Computed values

We ran HSE06 on CoAl3 (No. 194) and found that its density of electronic states g(E) within roughly 0.2 eV on either side of the Fermi level is 0.139 states/eV per atom, its modulus of rigidity (Hill average) is 76.14 GPa, its aggregate Young's modulus Y (VRH) is 193.9 GPa, its C11 is 257.4 GPa, its C12 is 141.4 GPa and its C13 is 43.53 GPa. We ran MS2 on MgPd2Sb (No. 225) and found that its density of electronic states g(E) within roughly 0.2 eV on either side of the Fermi level is 0.305 states/eV per atom and its average vF is 8.449 10⁵ m/s. We ran PBEsol on BaZnGa (No. 44) and found that its density of electronic states g(E) within roughly 0.2 eV on either side of the Fermi level is 0.627 states/eV per atom, its modulus of rigidity (Hill average) is 17.71 GPa, its aggregate Young's modulus Y (VRH) is 44.79 GPa, its isotropically averaged Drude plasma energy is 3.071 eV, its orientationally averaged ρλ figure of merit is 22.23 10⁻¹⁶ Ω m² and its isotropic Poisson ratio (VRH) is 0.264. We ran r2SCAN on TiAu2Ga (No. 194) and found that its density of electronic states g(E) within roughly 0.2 eV on either side of the Fermi level is 0.712 states/eV per atom. We ran BEEF-vdW on Sr4Ga2Al (No. 166) and found that its density of electronic states g(E) within roughly 0.2 eV on either side of the Fermi level is 0.870 states/eV per atom. When MnGa (No. 198) (at a pressure of 5 GPa) is calculated with r2SCAN, the density of electronic states g(E) within roughly 0.2 eV on either side of the Fermi level is 0.501 states/eV per atom, the degree of spin polarisation around EF is -58.27 % and the maximum local spin moment is 3.282 Bohr magnetons. We ran r2SCAN on InGaBAlSb4 (Pm) and found that its density of electronic states g(E) within roughly 0.2 eV on either side of the Fermi level is 0.034 states/eV per atom. When CoB (No. 63) (shear strain of +1.12% between the [010] and [100] directions) is calculated with PBEsol, the density of electronic states g(E) within roughly 0.2 eV on either side of the Fermi level is 0.350 states/eV per atom, the average vF is 3.228 10⁵ m/s, the strain energy Es is 0.471 meV/atom and the σ_shear is 1.785 GPa. We ran HISS on δ-AuSn and found that its density of electronic states g(E) within roughly 0.2 eV on either side of the Fermi level is 0.301 states/eV per atom and its average vF is 11.98 10⁵ m/s. When Ti2N (No. 166) (constrained to the Mo2N lattice) is calculated with PBEsol, the density of electronic states g(E) within roughly 0.2 eV on either side of the Fermi level is 0.910 states/eV per atom, the average vF is 2.677 10⁵ m/s, the isotropically averaged Drude plasma energy is 4.308 eV, the ħω_p,ab is 4.178 eV, the c-axis unscreened plasma energy is 4.557 eV and the orientationally averaged ρλ figure of merit is 8.456 10⁻¹⁶ Ω m². We ran r2SCAN on TiPdPt (P63/mmc) and found that its density of electronic states g(E) within roughly 0.2 eV on either side of the Fermi level is 0.725 states/eV per atom, its isotropically averaged Drude plasma energy is 4.642 eV, its ħω_p,ab is 4.329 eV, its c-axis unscreened plasma energy is 5.212 eV, its orientationally averaged ρλ figure of merit is 10.03 10⁻¹⁶ Ω m² and its in-plane ρ0 × λ (⊥ c) is 11.85 10⁻¹⁶ Ω m². We ran WC on AgNaCu2Se2 (No. 164) and found that its density of electronic states g(E) within roughly 0.2 eV on either side of the Fermi level is 0.046 states/eV per atom. When ordered Sr0.5Ca0.5Br (No. 166) (+3% axial strain in the [1-100] direction) is calculated with optB86b-vdW, the density of electronic states g(E) within roughly 0.2 eV on either side of the Fermi level is 0.616 states/eV per atom and the average vF is 3.270 10⁵ m/s. When Zn3Al (No. 194) is calculated with r2SCAN, the density of electronic states g(E) within roughly 0.2 eV on either side of the Fermi level is 0.280 states/eV per atom. When Hf3NbC2N2 (No. 123) is calculated with r2SCAN, the density of electronic states g(E) within roughly 0.2 eV on either side of the Fermi level is 0.284 states/eV per atom. When Pt4Cd (No. 166) is calculated with r2SCAN+D3(BJ)-ATM, the density of electronic states g(E) within roughly 0.2 eV on either side of the Fermi level is 1.134 states/eV per atom. We ran r2SCAN+D3(BJ) on WTiMoS6 (P3m1) and found that its density of electronic states g(E) within roughly 0.2 eV on either side of the Fermi level is 0.184 states/eV per atom. When LaCuSb (No. 187) (constrained to the LaPtSb lattice) is calculated with HSE06, the density of electronic states g(E) within roughly 0.2 eV on either side of the Fermi level is 0.662 states/eV per atom and the average vF is 3.896 10⁵ m/s. We ran r2SCAN on LiSrZnF6 (No. 149) and found that its density of electronic states g(E) within roughly 0.2 eV on either side of the Fermi level is 1.036 states/eV per atom. We ran HSEsol on Cu3Au-type Mn3Ge (-2% equibiaxial strain in (001)) and found that its density of electronic states g(E) within roughly 0.2 eV on either side of the Fermi level is 0.613 states/eV per atom, its degree of spin polarisation around EF is -59.18 % and its maximum local spin moment is 4.209 Bohr magnetons. As measured, unstrained Mn3Ge (Pm-3m) has an ordered moment of 0.87 μB (powder, for Mn, saturation magnetisation per Mn). When ZrZnPb2 (P4/mmm) (at 1.5 GPa) is calculated with LDA+SOC, the density of electronic states g(E) within roughly 0.2 eV on either side of the Fermi level is 0.678 states/eV per atom. We ran r2SCAN+SOC on Ti2S (No. 194) and found that its density of electronic states g(E) within roughly 0.2 eV on either side of the Fermi level is 0.690 states/eV per atom. We ran LDA on MnPt3Ga2 (No. 164) (remark: not the ground state) and found that its density of electronic states g(E) within roughly 0.2 eV on either side of the Fermi level is 0.453 states/eV per atom, its degree of spin polarisation around EF is -31.16 % and its maximum local spin moment is 3.368 Bohr magnetons. When ReIr5 (Cmmm) is calculated with WC, the density of electronic states g(E) within roughly 0.2 eV on either side of the Fermi level is 0.781 states/eV per atom.